DFT results

formula & symmetry & case & method & remark & result & experiment \\
\hline
In$_{3}$NAs$_{2}$ & P3m1, #156 & - & optB88-vdW & - & near-Fermi-level density of states (DOS, window half-width ≈ 0.2 eV) 0.144 states/eV per atom & - \\
Al2AsSb & P-4m2 & +3% biaxial strain in the (001) plane & LAK & - & theoretical minimum vertical band gap 1.154 eV & - \\
Nd$_{4}$FeHg intermetallic & F-43m, #216 & - & PBE & - & formation energy per atom -0.12 eV atom⁻¹ & - \\
CuBiOTe & P4/nmm, #129 & +1% isotropic strain within the (001) plane & PET-OMat-S (machine-learned potential) & - & volume per atom 20.2 A^3/atom & - \\
Zn8S7Se & P3m1 & +1.5% biaxial strain in the (0001) plane & Stillinger-Weber (force field) & - & E$_{strain}$ 3.099 meV per atom; mean in-plane stress σ$_{∥}$ (positive = tensile) 1.676 GPa & - \\
MoSeTe & R3m, #160 & - & PBE+D3(BJ) & - & formation energy per atom -0.46 eV atom⁻¹ & - \\
bismuth ruthenium iron oxide (Bi$_{2}$RuFeO$_{6}$) & R3, #146 & - & LDA (VWN) & - & near-Fermi-level density of states (DOS, window half-width ≈ 0.2 eV) 0.724 states/eV per atom; electron spin polarization in an energy window around E$_{F}$ 25.45 %; max. atomic spin moment m$_{s}$ 3.527 μB & - \\
HgZnTe2 & P3m1 & - & SevenNet-0 (machine-learned potential) & - & lowest zone-centre optic mode frequency (negative when imaginary) 29.82 cm-1 & - \\
Na$_{3}$AsSe$_{4}$ & P-42$_{1}$c, #114 & +2.25% isotropic strain within the (001) plane & PBE & - & theoretical energy gap 0.49 eV & - \\
barium titanium tin oxide (Ba$_{2}$TiSnO$_{6}$) & P4mm, #99 & uniaxially strained by +1.5% along [110] & PBEsol & - & lattice constant a 5.749 Å; c lattice constant 4.116 Å; volumetric mass density 6.558 g/cm^3; average distance from each atom to its closest neighbor 2.137 Å; min. O–1NN distance 1.819 Å; longest center-to-vertex distance in the O coordination polyhedron 2.107 Å & - \\
WSSe & P-3m1, #164 & - & revPBE & - & theoretical energy gap 0.77 eV & WSSe (P3m1): optical gap = 1.84 eV (film, 1 layer, photoluminescence band centre) \\
ordered Ta$_{0.5}$Nb$_{0.5}$C & P-6m2, #187 & at 5 GPa & PBE & - & near-Fermi-level density of states (DOS, window half-width ≈ 0.2 eV) 0.440 states/eV per atom; mean magnitude of the group velocity on the Fermi surface 6.004 10⁵ m/s & - \\
ordered In$_{0.5}$Ga$_{0.5}$P & P3m1, #156 & - & GFN1-xTB (tight binding) & - & volume per atom 24.2 A^3/atom & - \\
Hf2ZrNiSi4 & Pm & - & LDA & - & near-Fermi-level density of states (DOS, window half-width ≈ 0.2 eV) 0.526 states/eV per atom & - \\
NbSi$_{3}$C$_{2}$Ge$_{2}$ & P3m1, #156 & - & PBE & - & near-Fermi-level density of states (DOS, window half-width ≈ 0.2 eV) 0.278 states/eV per atom & - \\
zirconium titanium nitride (ZrTiN) & Pmn2$_{1}$, #31 & - & PBEsol & - & volume per atom 13.9 A^3/atom & - \\
Ca$_{2}$NF (calcium nitride fluoride) & P-3m1, #164 & - & LDA & - & C$_{33}$ 183.8 GPa; C$_{44}$ 12.98 GPa & - \\
ordered Ga$_{0.625}$Al$_{0.375}$Se & P3m1, #156 & +1% isotropic strain within the (0001) plane & PBE+D3(BJ) & - & hole effective mass (harmonic mean over directions) 0.284 mₑ; E$_{strain}$ 1.675 meV per atom; mean in-plane stress σ$_{∥}$ (positive = tensile) 1.081 GPa & - \\
ordered Hf$_{0.5}$Ti$_{0.5}$N & P4/nmm, #129 & - & PBE & - & formation energy per atom -1.66 eV atom⁻¹ & - \\
NaLi$_{2}$CuMoSe$_{4}$ & P-42m, #111 & - & PBEsol & not the ground state & theoretical energy gap 0.00 eV & - \\
cobalt platinum silicide (Co$_{3}$Pt$_{2}$Si$_{10}$) & I4/mmm, #139 & - & PBEsol & - & near-Fermi-level density of states (DOS, window half-width ≈ 0.4 eV) 0.235 states/eV per atom & - \\
KBaTiBiO6 & F-43m & at 12 GPa & PBE & doubtful & hole effective mass (harmonic mean over directions) 1.219 mₑ & - \\
VSe$_{2}$ (vanadium diselenide) & - & 2D sheet, uniaxial strain of +1% parallel to the shortest primitive vector & HSEsol & not the ground state & theoretical energy gap 0.00 eV & - \\
rhombohedral BaTiO3 & R3m & - & GW (G0W0 from LDA) & - & theoretical energy gap 4.34 eV & BaTiO3 (tetragonal, P4mm): band gap = 3.3 eV \\